Computed values

1. W₆Ta (space group Fmmm, orthorhombic): r2SCAN atomic volume 16.1 Å^3/atom
2. fcc cobalt: PBE atomic volume 10.8 Å^3/atom; vs experiment: volume = 11.13 Å³/atom (291 K, diffraction)
3. Co₂Fe₂Mn (space group C2/m, monoclinic): PET-OMat-S (machine-learned potential) atomic volume 11.5 Å^3/atom
4. Ni₃Fe₂Mn (space group P2/m, monoclinic): PBEsol atomic volume 10.8 Å^3/atom